Computed values

Compound & Space group & Theory & Remark & Result & measured \\
\hline
Ca2IrO3 & Immm, #71 & r²SCAN & - & ρ 6.808 g/cm3; mean NN distance 2.084 Å; unit-cell edge length a 3.286 Å; b 3.811 Å; cell parameter along the c axis 12.48 Å; average distance from the Ca site to its 7 nearest neighbors 2.482 Å & - \\
Ca2MgTe3 & Cmcm, #63 & r²SCAN & - & ρ 3.634 g/cm3; mean NN distance 2.900 Å; unit-cell edge length a 15.53 Å; b 9.102 Å; cell parameter along the c axis 6.302 Å; average nearest-neighbor distance around Mg (CN = 4) 2.910 Å & - \\
ZrV2C2 & R-3m, #166 & r²SCAN & - & ρ 6.104 g/cm3; mean NN distance 2.089 Å; unit-cell edge length a 3.063 Å; cell parameter along the c axis 21.80 Å; average distance from the Zr site to its 6 nearest neighbors 2.327 Å & - \\
ordered Cd0.75Hg0.25Te & P-4m2, #115 & PBEsol & - & ρ 6.342 g/cm3; mean NN distance 2.813 Å; unit-cell edge length a 4.600 Å; cell parameter along the c axis 12.97 Å; average distance from the Hg site to its 4 nearest neighbors 2.819 Å & - \\
Hg4S3Te & Amm2 & r²SCAN & - & ρ 7.526 g/cm3; mean NN distance 2.601 Å; unit-cell edge length a 4.306 Å; b 8.628 Å; cell parameter along the c axis 12.19 Å; average distance from the Hg site to its 4 nearest neighbors 2.643 Å & - \\
MgCd4Te3S2 & Cm, #8 & r²SCAN & - & ρ 5.003 g/cm3; mean NN distance 2.614 Å; unit-cell edge length a 22.98 Å; b 4.438 Å; cell parameter along the c axis 6.220 Å; β (conventional cell) 105.5 degrees & - \\
Cu2ZnSnSe3S & Cm, #8 & r²SCAN & - & ρ 5.417 g/cm3; mean NN distance 2.365 Å; unit-cell edge length a 7.917 Å; b 7.968 Å; cell parameter along the c axis 5.638 Å; β (conventional cell) 90.22 degrees & - \\
CdPbSnS3 & Pmn21, #31 & PBEsol & - & ρ 6.397 g/cm3; mean NN distance 2.632 Å; unit-cell edge length a 3.933 Å; b 5.966 Å; cell parameter along the c axis 11.83 Å; average nearest-neighbor distance around Pb (CN = 6) 2.968 Å & - \\
MgIn2O4 & Cmcm, #63 & r²SCAN & - & ρ 6.473 g/cm3; mean NN distance 2.133 Å; unit-cell edge length a 3.072 Å; b 10.32 Å; cell parameter along the c axis 10.29 Å; average distance from the In site to its 6 nearest neighbors 2.183 Å & - \\
ordered K0.8Li0.2I & R-3m, #166 & r²SCAN & - & ρ 3.238 g/cm3; mean NN distance 3.420 Å; unit-cell edge length a 4.830 Å; cell parameter along the c axis 60.76 Å; average distance from the K site to its 6 nearest neighbors 3.511 Å & - \\
CaGd2InS & P4/mmm, #123 & PBEsol & not the ground state & ρ 5.956 g/cm3; mean NN distance 2.806 Å; unit-cell edge length a 5.206 Å; cell parameter along the c axis 5.159 Å; average distance from the Gd site to its 2 nearest neighbors 2.603 Å & - \\
SrPdGe3 & I4mm, #107 & r²SCAN & - & ρ 6.616 g/cm3; mean NN distance 2.677 Å; unit-cell edge length a 4.498 Å; cell parameter along the c axis 10.22 Å; average distance from the Pd site to its 5 nearest neighbors 2.513 Å & a = 4.468 Å (X-ray powder diffraction) \\